Computed values

We ran r²SCAN+rVV10 on Ca3AsN (Pnma) and found that its volume is 21 Å³/atom. As measured, it has a volume of 21.59 Å³/atom (diffraction).

When CaMg14VO16 (P4/mmm) is calculated with r²SCAN+U, the bulk modulus B_0 is 162 GPa.

When AuBi2 (Pa-3, #205) is calculated with r²SCAN+rVV10, the enthalpy of formation is 0.0 eV atom⁻¹.

We ran vdW-DF3-opt2 on Ta2S (P4/nmm, #129) and found that its ρ is 13.00 g/cm3, its energy relative to the most stable decomposition products is 38 meV/atom and its total density of states (TDOS) at E_F is 0.64 per eV per atom.

We ran r2SCAN on ScNi8P2 (C2/m, #12) and found that its enthalpy of formation is -0.5 eV atom⁻¹.

We ran the bands' velocities (r²SCAN, with PBEsol's spin-orbit correction) on Sc3SnN (Pm-3m, #221) and found that its bare plasma frequency from the r2SCAN functional, after any correction for spin-orbit effects is 3.74 eV.

When Ag4Ga (I4/m) is calculated with r2SCAN, the ρ is 9.78 g/cm3, the energy relative to the most stable decomposition products is 22 meV/atom, the cohesive energy of the solid is 2.86 eV atom⁻¹ and the total density of states (TDOS) at E_F is 0.27 per eV per atom.

When Mg2InAsN4 (Pmn21, #31) is calculated with HSE06, the volume is 13 Å³/atom.

We ran r²SCAN+rVV10 on CsSmSiS4 (P212121, #19) and found that its shear modulus of elasticity is 14 GPa and its Young's modulus (Y) is 37 GPa.

We ran HSE06 on orthorhombic perovskite YbVO3 and found that its theoretical energy gap is 1.4 eV.

We ran r2SCAN on Dy2CuS (Cmcm, #63) and found that its shear modulus of elasticity is 40 GPa and its Young's modulus (Y) is 104 GPa.

When the (110) surface plane of Zr3Si (P42/n, #86) is calculated with r2SCAN, the work function φ is 3.3 eV.